Calculated properties

According to SevenNet-0 (machine-learned potential), SnC [P63mc] (-1.6% uniaxial strain along [11-20]) has a volume per atom of 16.3 Å^3/atom.
At the PBEsol level, Ta₇Co [No. 200] (+1.5% biaxial strain in the (001) plane) shows a volume per atom of 17.3 Å^3/atom.
According to r²SCAN, PbCd₃S₄ [No. 9] has a volume per atom of 26.4 Å^3/atom.
According to r²SCAN, ZrNb₂Ti₃Ge₂Si [No. 38] (-2.4% biaxial strain in the (010) plane) has a volume per atom of 16.2 Å^3/atom.
According to r²SCAN, Ti₁₀ON [No. 2] (-1% uniaxial strain along [001]) has a volume per atom of 14.9 Å^3/atom.
At the PBEsol level, LaYP₂ [No. 166] shows a volume per atom of 24.3 Å^3/atom.
According to PBEsol, wurtzite ZnS [No. 186] has a volume per atom of 19.2 Å^3/atom. Experiment gives it a volume of 19.81 Å³/atom (diffraction).
At the r²SCAN+rVV10 level, Ni₂Se₃ [No. 166] shows a volume per atom of 17.4 Å^3/atom.
At the MACE-MPA-0 (machine-learned potential) level, Mn₅Rh [No. 65] shows a volume per atom of 12.0 Å^3/atom.
At the r²SCAN level, UCo₂Si₂ [No. 69] (+1% biaxial strain in the (001) plane) (remark: doubtful) shows a volume per atom of 14.9 Å^3/atom.
At the PBEsol level, Zr₂PdCu [No. 123] shows a volume per atom of 17.4 Å^3/atom.
According to PET-MAD-S 1.6 (machine-learned potential), SiGe [P-6m2] has a volume per atom of 21.4 Å^3/atom.